{"formula": "BeAlSiO4(OH)", "sg": "P21/c", "xc": "BLYP", "unit cell dimension a [Å]": 4.707, "unit-cell edge length b [Å]": 14.598, "c lattice constant [Å]": 4.853, "interaxial angle β [°]": 100.52, "experiment": "c = 4.633 Å (euclase, monoclinic, single crystal, 300 K, P21/a setting, single-crystal XRD, on the paper's own axes)"}
{"formula": "orthorhombic Cs2SO4", "xc": "rev-vdW-DF2", "unit cell dimension a [Å]": 8.229, "unit-cell edge length b [Å]": 6.233, "c lattice constant [Å]": 10.912, "experiment": "a = 8.239, b = 6.256, c = 10.937 Å (diffraction, on the paper's own axes)"}
{"formula": "Nb5Ga3", "sg": "I4/mcm", "xc": "revPBE", "unit cell dimension a [Å]": 10.401, "c lattice constant [Å]": 5.102, "experiment": "a = 10.32, c = 5.06 Å (W5Si3 type)"}
{"formula": "LaRh", "sg": "Cmcm", "xc": "vdW-DF3-opt2", "unit cell dimension a [Å]": 3.950, "unit-cell edge length b [Å]": 11.217, "c lattice constant [Å]": 4.182}
{"formula": "CsCl-type TmCd", "xc": "LAK", "unit cell dimension a [Å]": 3.745, "experiment": "a = 3.66 Å"}
{"formula": "L12 ScPt3", "sg": "Pm-3m", "xc": "SCAN", "unit cell dimension a [Å]": 3.942, "experiment": "a = 3.958 Å (ordered Cu3Au type)"}
{"formula": "K3YF6", "sg": "P21/c", "xc": "HSEsol", "unit cell dimension a [Å]": 6.259, "unit-cell edge length b [Å]": 6.514, "c lattice constant [Å]": 10.795, "interaxial angle β [°]": 124.24, "experiment": "a = 6.338, b = 6.543 Å (single crystal, single-crystal X-ray diffraction, on the paper's own axes)"}
{"formula": "CdI2-type MgI2", "sg": "P-3m1", "xc": "DFT (r2SCAN)", "unit cell dimension a [Å]": 4.181, "c lattice constant [Å]": 7.172, "experiment": "a = 4.14, c = 6.9 Å (CdI2 type)"}
{"formula": "Ca2MgSi2O7", "sg": "P-421m", "xc": "LAK", "unit cell dimension a [Å]": 7.835, "c lattice constant [Å]": 4.994, "experiment": "a = 7.832, c = 5.006 Å (åkermanite, powder X-ray diffraction)"}
{"formula": "chalcostibite CuSbS2", "sg": "Pnma", "xc": "revPBE", "unit cell dimension a [Å]": 6.203, "unit-cell edge length b [Å]": 3.867, "c lattice constant [Å]": 14.710, "experiment": "a = 6.018, b = 3.796, c = 14.495 Å (diffraction, on the paper's own axes)"}
{"formula": "Heusler Rh2MnGe", "xc": "r2SCAN+D3", "unit cell dimension a [Å]": 6.009, "experiment": "a = 5.993 Å (L21, 298 K)"}
{"formula": "Li2Pt3B", "sg": "P4332", "xc": "HSEsol", "unit cell dimension a [Å]": 6.732, "experiment": "a = 6.755 Å (diffraction)"}
{"formula": "InBr3", "sg": "C2/m", "xc": "r2SCAN+D4", "unit cell dimension a [Å]": 6.767, "unit-cell edge length b [Å]": 11.710, "c lattice constant [Å]": 6.764, "interaxial angle β [°]": 108.96, "experiment": "a = 6.646, b = 11.641, c = 6.633 Å (diffraction, on the paper's own axes)"}
{"formula": "spinel Sn3N4", "xc": "HSE06+D3", "unit cell dimension a [Å]": 8.930, "experiment": "a = 9.037 Å (γ, spinel)"}
{"formula": "AsI3", "sg": "R-3", "xc": "BLYP", "remark": "it relaxed far from the starting structure", "unit cell dimension a [Å]": 11.580, "c lattice constant [Å]": 39.198, "experiment": "a = 7.19, c = 21.38 Å (DO5)"}
{"formula": "Pd2HfIn", "sg": "Fm-3m", "xc": "DFT (PBE)", "unit cell dimension a [Å]": 6.595, "experiment": "a = 6.534 Å (polycrystal, powder X-ray diffraction)"}